| crystal | symmetry | system | functional | remark | result | measured |
|---|---|---|---|---|---|---|
| (101)-oriented intermetallic La3Pt2Cu surface | Pnma, orthorhombic | - | RPBE | - | RPBE molecular adsorption energy of N2 -1.52 eV | - |
| delafossite copper scandium oxide | R-3m, rhombohedral | - | DFT-r2SCAN | - | average volume per atom 12.7 Å³/atom | volume = 12.75 Å³/atom (diffraction) |
| Ag2MgSiSe4 | I-42m, tetragonal | - | the study of doping limits (r²SCAN+rVV10, against HSE06's band edges) | - | upper limit of the Fermi level under n-type doping, measured down from the CBM 0.92 eV; p-type doping limit above the VBM 0.08 eV | - |
| intermetallic Th2Ag2Zn15 | R-3m, rhombohedral | - | DFT-r2SCAN | - | bulk modulus 103 GPa | - |
| Li4Ti3Nb2V3O16 | Cm, monoclinic | - | DFT-r2SCAN | - | average volume per atom 10.4 Å³/atom | - |
| scandium indium oxide ScInO | R-3m, rhombohedral | - | vdW-DF3-opt2 | - | magnetic moment 0.00 μ_B/atom | - |
| Ba8AgTa7O16N8 | P4mm, tetragonal | - | DFT-r2SCAN | - | max. atomic moment 1.48 Bohr magnetons; Js 0.08 T | - |
| cubic rubidium telluride | - | - | DFT-r2SCAN | - | shear modulus of elasticity 5 GPa; Young's modulus of elasticity 14 GPa | - |
| BePt7(SO4)8 | P-1, triclinic | - | DFT-HSE06 | - | theoretical fundamental gap including spin–orbit effects 3.71 eV; calculated density 5.02 g/cm³; energy above the lowest-energy combination of other phases 54 meV per atom | - |
| DyPdCd2 | Cmcm | (001) surface | DFT-r2SCAN | - | surface energy per unit area 1.08 J/m² | - |
| Dy2AsSe | Pmmn | - | r²SCAN+rVV10 | - | shear modulus of elasticity 56 GPa; Young's modulus of elasticity 139 GPa | - |
| indium selenide In2Se5 | C2/m, monoclinic | Mn_In center | the study of a defect (r²SCAN+rVV10, against HSE06's band edges) | - | ΔEf of the defect at midgap under optimal growth conditions for its formation 0.05 eV | - |
| hafnium tantalum arsenide HfTa4As4 | I4/m, tetragonal | - | DFT-r2SCAN | - | bulk modulus 126 GPa | - |
| rubidium lutetium zinc selenide RbLuZnSe3 | Cmcm, orthorhombic | - | DFT-r2SCAN | no self-trapped carrier was found | self-trapping energy EST of a hole 0.00 eV | - |
| ZnO2 | Pa-3 | - | DFT-r2SCAN | - | STH level depth 0.49 eV; self-trapping energy EST of a hole 0.053 eV | - |
| MgB4 | Pnma | - | r²SCAN+rVV10 | - | bulk modulus 166 GPa | - |
| Cu2ZnSiTeSe3 | P1, triclinic | - | r²SCAN+rVV10 | - | E_form -0.40 eV atom⁻¹ | - |
| NiGeO2 | P21/c, monoclinic | neutral V_O center | r²SCAN+U | - | net moment change per monovacancy (ΔM_vac) 2 Bohr magnetons | - |
| calcium palladium oxide Ca4PdO6 | R-3c, rhombohedral | - | DFT-r2SCAN | - | E_form -2.54 eV atom⁻¹ | - |
| Na2Ni3O5 | C2/m | - | r²SCAN+U | - | average volume per atom 9.8 Å³/atom | - |
| L10 TiGa | - | - | DFT (LDA) | - | bulk modulus 140 GPa | - |
| (100)-oriented orthorhombic lanthanum gallate surface | - | - | r²SCAN+rVV10 | - | surface energy per unit area 1.57 J/m² | - |
| LaSc5Rh4 | P4/mmm | (001) surface | r²SCAN+rVV10 | - | surface energy per unit area 1.16 J/m² | - |
| full-Heusler Ni2TiSn | - | - | DFT-PBEsol | - | average volume per atom 13.8 Å³/atom | volume = 14.11 Å³/atom (diffraction) |